First-principles data

When LaAl [Pm-3m, no. 221] is calculated with DFT (r2SCAN), the electronic DOS in a window of about ±0.2 eV centered on the Fermi energy is 0.302 states/eV per atom, the mean Fermi speed is 5.328 10⁵ m/s, the Hill shear modulus is 31.75 GPa, the Young's modulus E in the Hill approximation is 78.99 GPa, the elastic stiffness constant C11 is 71.18 GPa and the elastic stiffness constant C12 is 41.56 GPa.
We ran DFT-LDA on Al6N5P [P3m1, no. 156] (remark: doubtful: it includes the strain energy of another functional's geometry) and found that its formation energy is -1.34 eV/atom.
When GaBC [P-6m2, no. 187] is calculated with DFT (PBEsol), the electronic DOS in a window of about ±0.2 eV centered on the Fermi energy is 0.266 states/eV per atom and the mean Fermi speed is 7.556 10⁵ m/s.
When ordered Hg0.5Zn0.5Se0.25S0.25Te0.5 [P3m1, no. 156] (+3% uniaxial deformation along [0001], cell otherwise fixed) is calculated with DFT (PBEsol), the strain energy is 7.128 meV/atom and the applied uniaxial stress (σ > 0 for tension) is 2.817 GPa.
When CrW3O12 [Pmmm, no. 47] is calculated with DFT (r2SCAN), the electronic DOS in a window of about ±0.4 eV centered on the Fermi energy is 0.338 states/eV per atom.
When ordered Sn0.5Si0.5O2 [Cmmm, no. 65] (+2.25% [001]/[010] shear strain) is calculated with DFT (r2SCAN), the lowest optical-branch frequency at the BZ center (negative for an imaginary mode) is 150.4 cm⁻¹, the average electronic part of the relative permittivity is 3.744 and the static refractive index n(0) averaged over directions is 1.935.
We ran DFT (PBEsol) on cubic perovskite CsCaF3 [Pm-3m] and found that its effective mass of electrons is 0.45 m_e.
We ran HSE06@PBE on a free-standing 2D crystal of GST124 (remark: doubtful: differences from other cells or methods may come from unequal k-meshes, smearings or other settings) and found that its VBM depth below vacuum is 5.14 eV.
In experiments on MnLi2O3 (C2/m), the ordered moment is 2.29 μB (for Mn, roughly, at 10 K, by neutron diffraction, on a single crystal). When monoclinic MnLi2O3 (uniaxial [010] strain of +0.8%) is calculated with DFT-LDA, the maximum site-projected spin moment is 2.521 Bohr magnetons, the strain energy is 0.328 meV/atom and the applied uniaxial stress (σ > 0 for tension) is 2.110 GPa.
We ran RPBE on AgRu2Ta [Fm-3m, no. 225] and found that its formation energy is 0.15 eV/atom.
When Cd2ZnTe3 [I-4m2] (-3% biaxial strain in the (001) plane) is calculated with DFT (PBE), the average in-plane normal stress (+ tensile, − compressive) is -1.473 GPa.
When CuAu-ordered In0.5Ga0.5Sb (biaxial ε∥ = +2%, (001) plane) is calculated with DFT-LDA, the strain energy is 5.412 meV/atom and the average in-plane normal stress (+ tensile, − compressive) is 1.359 GPa.
In experiments on unstrained PtSe2 (P-3m1), the volume is 20.18 Å³/atom (diffraction). When 1T-platinum diselenide (biaxial ε∥ = +2%, (0001) plane) is calculated with PBE+D3(BJ), the mean atomic volume is 20.1 A^3/atom.
In the lab, OsSi (P213) shows a formation enthalpy of -65.2 kJ/mol (298 K). We ran DFT-LDA on B20 osmium monosilicide and found that its formation energy is -0.39 eV/atom.
We ran PET-OMAD-S (machine-learned potential) on Ga2ScInN4 [R3m] and found that its formation energy is -0.52 eV/atom.
We ran rVV10 on Ge3S4Se2 [P-3m1, no. 164] and found that its lattice parameter a is 3.551 Å, its unit-cell edge length c is 17.73 Å, its ρ is 4.324 g/cc and its nearest-neighbor distance averaged over all atoms is 2.505 Å.
When CuRuTaTi [F-43m, no. 216] is calculated with DFT (PBE), the lowest optical-branch frequency at the BZ center (negative for an imaginary mode) is 118.6 cm⁻¹.
We ran EAM (force field) on CuAl [P-6m2] (-1.5% uniaxial strain along [0001]) and found that its lowest optical-branch frequency at the BZ center (negative for an imaginary mode) is 160.6 cm⁻¹.
When Sn3GeSi2N8 [Imm2] is calculated with DFT (PBEsol), the theoretical electronic band gap is 0.86 eV.
When Al3Cu3Ir2 [C2/m, no. 12] is calculated with WC, the electronic DOS in a window of about ±0.2 eV centered on the Fermi energy is 0.305 states/eV per atom.
When SnZrTe4 [P-3m1, no. 164] (biaxial ε∥ = -0.5%, (0001) plane) is calculated with r²SCAN+D3(BJ), the mean atomic volume is 31.7 A^3/atom.
When Ba2HfO4 [I4/mmm] (at 4 GPa) is calculated with PET-OMAD-S (machine-learned potential), the mean atomic volume is 15.9 A^3/atom.
When PbAlTe [R-3m, no. 166] is calculated with rev-vdW-DF2, the ρ is 6.191 g/cc, the nearest-neighbor distance averaged over all atoms is 2.739 Å, the lattice parameter a is 3.954 Å, the unit-cell edge length c is 42.99 Å and the mean bond length between the Al site and its 4 nearest neighbours is 2.720 Å.
When Al2AsSb [R3m] is calculated with WC, the theoretical electronic band gap is 0.27 eV.